Simulation summary

Q: What does DFT-r2SCAN give for strontium thioaluminate in I422 (-1.6% isotropic strain within the (110) plane)?
A: The atomic volume is 23.2 Å³/atom.

Q: What does DFT-HSE06 give for WMoSi2C4 in P3m1?
A: The atomic volume is 11.4 Å³/atom.

Q: What does DFT-PBEsol give for TaWZr2C4 in P2/m?
A: The atomic volume is 11.5 Å³/atom.

Q: What does optPBE-vdW give for CdZnGe2Sb4 in I-4?
A: The atomic volume is 31.6 Å³/atom.

Q: What does DFT-HSE06 give for SrPt2SiAl in I-4m2?
A: The atomic volume is 19.3 Å³/atom.

Q: What does DFT-r2SCAN give for Nb3VP4 in P3m1?
A: The atomic volume is 15.6 Å³/atom.

Task: estimate the vdW-DF3-opt1 result for aluminium nitride in Fm-3m (+1% isotropic strain within the (001) plane).
Answer: atomic volume 8.4 Å³/atom
Experimentally, unstrained AlN (P63mc) has a volume of 10.43 Å³/atom (diffraction).

Task: estimate the B1WC result for Ba2Sr2AsSbBr2 in P2/m.
Answer: atomic volume 36.9 Å³/atom

Task: estimate the HSE06+D3(BJ) result for niobium(IV) telluride in P63/mmc.
Answer: atomic volume 23.8 Å³/atom
Experiment gives NbTe2 (C2/m) a volume of 26.20 Å³/atom (diffraction).

Q: What does DFT-r2SCAN give for HgSnBiAs in I212121?
A: The atomic volume is 33.1 Å³/atom.

Task: estimate the DFT-r2SCAN result for K2AgPO4 in I-42m.
Answer: atomic volume 16.6 Å³/atom

Task: estimate the DFT-PBEsol result for SrCaOTe in P63mc.
Answer: atomic volume 27.2 Å³/atom

Q: What does DFT-r2SCAN give for double perovskite Cs2NaInBr6?
A: The atomic volume is 34.9 Å³/atom.

Q: What does DFT-HSE06 give for rhombohedral lanthanum gallium oxide in R-3c (at a pressure of 5 GPa)?
A: The atomic volume is 11.5 Å³/atom.
When LaGaO3 (R-3c) at ambient pressure is measured, the volume is 11.91 Å³/atom (diffraction).

Task: estimate the DFT-r2SCAN result for Pb5SnTe6 in C2/m.
Answer: atomic volume 34.5 Å³/atom

Task: estimate the r2SCAN+D3(BJ) result for W2MoS6 in Cm (-1.2% isotropic strain within the (001) plane).
Answer: atomic volume 17.6 Å³/atom